| Formula | Symmetry | Case | Theory | Remark | Result | lab value |
|---|---|---|---|---|---|---|
| Pb$_4$SnS$_4$Se | Cm, monoclinic | - | r²SCAN0 | - | computed widest gap near the Fermi level 1.391 eV; computed gap between filled and empty levels 1.391 eV | - |
| Rb$_2$NiF$_5$ | P4/mmm, tetragonal | substitutional Ba impurity at the Rb site, on 1 of 8 sublattice sites | DFT-HSE06 | - | computed widest gap near the Fermi level 2.197 eV; computed gap between filled and empty levels 0.000 eV; net spin moment of the cell 5 μB; largest spin moment on one atom 1.199 μB | - |
| thortveitite-type scandium pyrogermanate | C2/m, monoclinic | substitutional Se impurity at the Ge site, on 1 of 8 sublattice sites | DFT-HSE06 | - | computed widest gap near the Fermi level 5.037 eV; computed gap between filled and empty levels 5.037 eV | - |
| YGaAl6N8 | P-42m | Sc substituting for Y, 1 in 4 | RS-DDH | - | computed widest gap near the Fermi level 4.343 eV; computed gap between filled and empty levels 4.343 eV | - |
| stannite Cu$_2$CdSiTe$_4$ | I$\bar{4}$2m, tetragonal | substitutional Sb impurity at the Cu site, on 1 of 8 sublattice sites | DFT-HSE06 | - | computed widest gap near the Fermi level 0.835 eV; computed gap between filled and empty levels 0.835 eV | - |
| chalcopyrite zinc tin phosphide | - | - | DFT-HSE06 | - | computed widest gap near the Fermi level 1.683 eV; computed gap between filled and empty levels 1.683 eV | band gap = 1.45 eV (chalcopyrite) |
| AgCu$_2$PS$_4$ | Pmn2$_1$, orthorhombic | substitutional Hf impurity at the Cu site, dopant: Hf, 25% | DFT-PBEsol | - | computed widest gap near the Fermi level 0.718 eV; computed gap between filled and empty levels 0.000 eV | - |
| In4AlP4As | Imm2 | - | r²SCAN+D3(BJ)-ATM | - | computed widest gap near the Fermi level 1.274 eV; computed gap between filled and empty levels 1.274 eV | - |
| Rb$_2$KRhCl$_6$ | P$\bar{3}$m1, trigonal | neutral H in an interstitial position, 30-atom supercell | DFT-r2SCAN | - | computed widest gap near the Fermi level 1.252 eV; computed gap between filled and empty levels 1.252 eV | - |
| MgPd$_3$O$_6$ | Cmmm, orthorhombic | neutral Mg vacancy, 40-atom supercell | DFT-HSE06 | doubtful: the moment doesn't fit the electron count, so bands are partly filled on this k-mesh | computed widest gap near the Fermi level 0.872 eV; computed gap between filled and empty levels 0.000 eV; net spin moment of the cell 1 μB; largest spin moment on one atom 0.378 μB | - |
| GeBi$_4$Te$_7$ | P$\bar{3}$m1, trigonal | substitutional S impurity at the Te site (site 2 of 4), on 1 of 21 sublattice sites | DFT-HSE06 | - | computed widest gap near the Fermi level 0.924 eV; computed gap between filled and empty levels 0.924 eV | undoped GeBi4Te7 (P-3m1): band gap = 0.22 eV (0 K, intrinsic conductivity against temperature) |
| GeSi$_2$ | P$\bar{4}$m2, tetragonal | - | DD-RSH-CAM | - | computed widest gap near the Fermi level 0.928 eV; computed gap between filled and empty levels 0.928 eV | - |
| Hg2Zn4S5Se | P3m1 | neutral S-on-Hg antisite (site 1 of 2), 36-atom cell | r²SCANh | - | computed widest gap near the Fermi level 1.700 eV; computed gap between filled and empty levels 1.700 eV | - |
| theta-alumina | - | substitutional Ge impurity at the Al site (6-fold site), on 1 of 12 sublattice sites | DFT-PBEsol | - | computed widest gap near the Fermi level 2.649 eV; computed gap between filled and empty levels 0.000 eV | undoped Al2O3 (θ, C2/m): band gap = 7.4 eV |
| lanthanum(III) tungstate (La$_2$W$_3$O$_{12}$) | C2/c, monoclinic | substitutional Fe impurity at the W site (4-fold site), on 1 of 6 sublattice sites | DD-PBE0 | - | computed widest gap near the Fermi level 4.247 eV; computed gap between filled and empty levels 4.247 eV; net spin moment of the cell 2 μB; largest spin moment on one atom 1.432 μB | - |
| Ga3Al3N5P | Pm | - | r²SCAN0 | - | computed widest gap near the Fermi level 1.575 eV; computed gap between filled and empty levels 1.575 eV | - |
| melilite-type Ba$_2$FeGe$_2$O$_7$ | - | substitutional Bi impurity at the Ge site, on 1 of 8 sublattice sites | HISS | doubtful | computed widest gap near the Fermi level 3.370 eV | - |
| ordered Sn$_{0.5}$Ge$_{0.5}$Se$_2$ | Pc, monoclinic | neutral Se-on-Sn antisite defect, 36-atom supercell | DFT-HSE06 | - | computed widest gap near the Fermi level 1.829 eV; computed gap between filled and empty levels 1.829 eV | - |
| Cd$_7$Se$_6$Te | R3m, rhombohedral | neutral Cd interstitial, 42-atom supercell | DFT-HSE06 | - | computed widest gap near the Fermi level 0.495 eV; computed gap between filled and empty levels 0.251 eV | - |
| LiCNS | Pnma, orthorhombic | - | HSE03+SOC | - | computed widest gap near the Fermi level 4.582 eV; computed gap between filled and empty levels 4.582 eV | - |
| ScIn$_2$AlN$_4$ | Amm2, orthorhombic | - | GW (G0W0@r²SCAN) | - | computed widest gap near the Fermi level 2.163 eV; computed gap between filled and empty levels 2.163 eV | - |
| LiAuP$_2$ | Cc, monoclinic | neutral Li-on-P antisite defect (5-fold site), 32-atom supercell | DFT-HSE06 | - | computed widest gap near the Fermi level 0.569 eV; computed gap between filled and empty levels 0.569 eV | - |
| CN | Pnnm | B substituting for N, 1 in 16 | evGW0@r²SCAN | - | computed widest gap near the Fermi level 2.823 eV; computed gap between filled and empty levels 2.823 eV | - |
| KAuCdS$_2$ | P2/c, monoclinic | substitutional As impurity at the S site, on 1 of 12 sublattice sites | DFT-r2SCAN | - | computed widest gap near the Fermi level 1.615 eV; computed gap between filled and empty levels 0.561 eV | - |